{"compound": "Au2Cu", "space_group": "P-62m", "system": "neutral N interstitial, 27-atom cell", "method": "DFT (LDA)", "density of states within about 0.4 eV of the Fermi level [states/eV per atom]": 0.304}
{"compound": "B3Si", "space_group": "Imma, #74", "system": "Pt-for-B substitution (site 2 of 4), 1 in 24", "method": "r2SCAN+rVV10", "substitution energy [eV]": 4.02}
{"compound": "titanite-type CaGe2O5", "space_group": "C2/c", "system": "As substituting for Ge (6-fold site), 1 in 8", "method": "DFT-r2SCAN", "substitution energy [eV]": 3.24}
{"compound": "PdNbTaS6", "space_group": "Cm, #8", "method": "optB88-vdW", "computed band gap [eV]": 0.00}
{"compound": "IrCs3F6", "space_group": "C2/m, #12", "method": "r2SCAN+rVV10+SOC", "remark": "doubtful: it includes the strain energy of another functional's geometry", "formation energy [eV per atom]": -2.54}
{"compound": "IrLaSb", "space_group": "P-62m, #189", "method": "DFT-r2SCAN", "remark": "without LO-TO splitting", "highest zone-center phonon [cm⁻¹]": 172}
{"compound": "BiY3Te2 (100)", "space_group": "C2/m, #12", "system": "12.3 Å film", "method": "r2SCAN+SOC", "work function [eV]": 3.19}
{"compound": "TaSi2", "space_group": "P3112", "system": "V substituting for Si, 1 in 18", "method": "SevenNet-l3i5 (machine-learned potential)", "substitution energy [eV]": 0.97}
{"compound": "Pb3O4", "space_group": "Pbam, #55", "system": "Br-for-O substitution (3-fold site), 1 in 16", "method": "DFT-HSE06", "remark": "doubtful: it relaxed to a cell whose proportions differ from the given one's by over 8%", "substitution energy [eV]": 1.79}
{"compound": "GeO2", "space_group": "I-42d, #122", "system": "neutral vacant O site, 24-atom cell", "method": "DFT-r2SCAN", "computed widest gap near the Fermi level [eV]": 4.293, "computed gap between filled and empty levels [eV]": 4.293, "experiment": "undoped GeO2 (rutile, P42/mnm): band gap = 4.6 eV (single crystal, spectroscopic ellipsometry)"}
{"compound": "In3SeF7", "system": "freestanding sheet", "method": "DFT-r2SCAN", "remark": "doubtful", "ionization energy [eV]": 7.85}
{"compound": "Al4CuPdY2", "space_group": "Amm2, #38", "system": "Ga-for-Al substitution (12-fold site), 1 in 16", "method": "DFT-PBEsol", "substitution energy [eV]": -0.13}
{"compound": "Zn2Mg2CsAs3", "space_group": "Pmmm, #47", "system": "neutral As interstitial, 32-atom cell, from the pure elements", "method": "r2SCAN+D3(BJ)-ATM", "formation energy [eV]": 2.02}
{"compound": "YSc2Hf3C6", "space_group": "C2/m", "method": "TM", "computed band gap [eV]": 0.00}
{"compound": "ZrTeHI", "space_group": "R3m, #160", "method": "rVV10", "computed smallest direct gap [eV]": 1.686}
{"compound": "SrBaSiO4", "space_group": "P2_1/m, #11", "system": "neutral vacant O site (site 2 of 3), 56-atom cell, from the pure elements", "method": "DFT-PBEsol", "formation energy [eV]": 5.87}